Task: estimate the GGA-PBEsol result for Sn2S2SeTe in P3m1.
Answer: density of states N(E) averaged over approximately E_F ± 0.2 eV 0.289 states/eV per atom

Q: What does HISS give for NbNiB in P-62m (remark: doubtful: the average over energy may be far from the value at the Fermi level itself, and can even change the other way)?
A: The density of states N(E) averaged over approximately E_F ± 0.2 eV is 0.176 states/eV per atom.

Task: estimate the DFT-LDA result for CuAg in Pmmn.
Answer: density of states N(E) averaged over approximately E_F ± 0.2 eV 0.314 states/eV per atom, mean Fermi speed 10.21 10⁵ m/s, polycrystalline shear modulus in the Voigt-Reuss-Hill approximation 36.51 GPa, aggregate Young's modulus Y (VRH) 101.5 GPa, Hill-averaged Poisson ratio 0.390 and longitudinal sound speed in the polycrystalline material 4.420 km/s

Q: What does AM05 give for PdPt2Sb2 (palladium platinum antimonide) in R-3m, no. 166 (+2% strain applied along the [1-100] axis)?
A: The density of states N(E) averaged over approximately E_F ± 0.2 eV is 0.384 states/eV per atom, the E(ε) − E(0) is 0.721 meV per atom and the uniaxial stress (tension positive) is 0.718 GPa.

Task: estimate the PBEsol+SOC result for CaCo2P2 (calcium cobalt phosphide) in I4/mmm, no. 139.
Answer: density of states N(E) averaged over approximately E_F ± 0.2 eV 0.542 states/eV per atom, largest on-site spin moment 0.566 μ_B and maximum absolute site-resolved orbital moment m_orb 0.026 μ_B
Experiment gives CaCo2P2 (I4/mmm) an ordered moment of 0.32 μB (collapsed tetragonal, powder, for Co, neutron diffraction).

Task: estimate the optB88-vdW result for C54 titanium disilicide in Fddd, no. 70 ((100) plane strained biaxially by +0.8%).
Answer: density of states N(E) averaged over approximately E_F ± 0.2 eV 0.382 states/eV per atom

Q: What does SG4 give for the V-Ir-Co compound VIrCo in P6_3/mmc, no. 194 ((0001) plane strained biaxially by -1.5%)?
A: The density of states N(E) averaged over approximately E_F ± 0.2 eV is 0.729 states/eV per atom, the E(ε) − E(0) is 12.21 meV per atom and the ⟨σ_∥⟩ (tension positive) is -10.74 GPa.

Q: What does optB88-vdW give for NbSnS2Se2 in P-3m1, no. 164?
A: The density of states N(E) averaged over approximately E_F ± 0.2 eV is 0.389 states/eV per atom.

Task: estimate the r2SCAN meta-GGA result for Ag4Li2InGa in Cmmm (on the lattice of Ag4Zn2InGa).
Answer: density of states N(E) averaged over approximately E_F ± 0.2 eV 0.306 states/eV per atom

Task: estimate the rev-vdW-DF2 result for Ta5Si (tantalum silicide) in Cmmm, no. 65.
Answer: density of states N(E) averaged over approximately E_F ± 0.2 eV 0.753 states/eV per atom

Task: estimate the r2SCAN+rVV10 result for the Mo-Co compound MoCo2 in Immm, no. 71 ((001) plane strained biaxially by +1%).
Answer: density of states N(E) averaged over approximately E_F ± 0.2 eV 0.799 states/eV per atom, mean Fermi speed 3.527 10⁵ m/s, spin polarisation of the electronic states near the Fermi level -36.82 % and largest on-site spin moment 1.445 μ_B

Q: What does GGA-PBEsol give for L21 NbCo2Al ([001], [110] shear strain component = +1.5%)?
A: The density of states N(E) averaged over approximately E_F ± 0.2 eV is 0.355 states/eV per atom, the mean Fermi speed is 3.078 10⁵ m/s, the spin polarisation of the electronic states near the Fermi level is 51.35 %, the largest on-site spin moment is 1.014 μ_B, the E(ε) − E(0) is 1.112 meV per atom and the τ_shear is 1.848 GPa.
As measured, unstrained NbCo2Al (Fm-3m) has an ordered moment of 0.67 μB (for Co).